| Crystal | Symmetry | Theory | Result | observed |
|---|---|---|---|---|
| Ni₂Se₃Te | P2₁ | r²SCAN | shear modulus 50 GPa; Young's modulus 119 GPa | - |
| GaSb₂Sm | C222₁ | r²SCAN | volume 26.2 Å³ per atom | volume 25.77 Å³/atom (295 K, diffraction) |
| BMgOs | Fddd | GGA-PBE | volume 13.4 Å³ per atom | - |
| byströmite (magnesium antimonate) | - | r²SCAN | energy of formation -1.95 eV per atom | formation enthalpy -1743 kJ/mol (bystromite (tetragonal), powder, 298.15 K, high-temperature oxide melt solution calorimetry) |
| CrNbOF5 | P1 | r2SCAN+rVV10 | largest atomic moment 2.45 μB; magnetisation 0.46 T; lead of parallel spins over the best other order 9 meV per magnetic atom | - |
| B₂CdIr₂ | Fddd | GGA-PBE | volume 14.2 Å³ per atom | - |
| Br₄GeS₂Y₄ | P3̄m1 | r²SCAN | density 4.15 g/cm³; energy above competing phases 62 meV/atom; cohesive energy 4.85 eV/atom | - |
| CoF₄Mn | P2/m | r2SCAN+U | density 4.20 g/cm³ | - |
| Fr2AgTaS4 | Fddd | r2SCAN+rVV10 | density 5.41 g/cm³; energy above competing phases -33 meV/atom | - |
| O₄TcY₂ | Cmce | r2SCAN+rVV10 | energy of formation -3.01 eV per atom | - |
| NaAlSn2S6 | Fdd2 | r²SCAN | energy of formation -0.81 eV per atom | - |
| CuO₃Tl | R3c | r²SCAN | largest atomic moment 0.79 μB; magnetisation 0.00 T; lead of parallel spins over the best other order -139.5 meV per magnetic atom | - |
| B₃Os₆Zn | P6̄m2 | GGA-PBE | density 17.13 g/cm³; cohesive energy 7.13 eV/atom; states at Fermi level 0.33 per eV per atom | - |
| Bi₂Cs₃Mn₂O₉ | R32 | r2SCAN+U | volume 19.2 Å³ per atom | - |
| IrPSb | P2₁2₁2 | r²SCAN | net moment 0.00 μB per atom | - |
| Mg(OH)2·3H2O | Cc | r2SCAN+rVV10 | net moment 0.00 μB per atom | - |